Simulation summary

Q: What does rVV10 give for rhombohedral Y₄Te₃ (space group R3̄m)?
A: The calculated band gap is 0.00 eV.

Measurements on PbTe (phase not stated) find a band gap of 0.31 eV (298 K, direct, at L point).
Q: What does HSE06@PBE give for PbTe (space group Cmcm)?
A: The calculated band gap is 0.96 eV.

Q: What does AM05 give for cubic SrMgHfTiO₆ (space group F4̄3m) (constrained to the BaMgHfTiO₆ lattice)?
A: The calculated band gap is 1.59 eV.

Q: What does HSE06@PBE give for trigonal Mg₂CdZnO₄ (space group P3m1) (P3m1 ordered phase, 20% dissimilar pairs)?
A: The calculated band gap is 2.10 eV.

Task: estimate the PBE+D3(BJ) result for monoclinic Se₃Cl₂ (space group P2₁/c).
Answer: calculated band gap 1.56 eV

Task: estimate the HSE06@PBE result for monoclinic GaAl₅Sb₃As₃ (space group Pm).
Answer: calculated band gap 1.19 eV

Task: estimate the r²SCAN+rVV10 result for rhombohedral BiSbTe₃ (space group R3m) (under uniaxial strain of +2.25% in the [11̄00] direction) (remark: doubtful: the gap is so narrow that the bands may be crossed or inverted).
Answer: calculated band gap 0.09 eV

Experiment gives InP (P63mc) a band gap of 1.42 eV (nanostructure, 300 K, photoluminescence).
Q: What does PBE0 give for WZ InP (under uniaxial strain of +4.5% in the [0001] direction)?
A: The calculated band gap is 1.56 eV.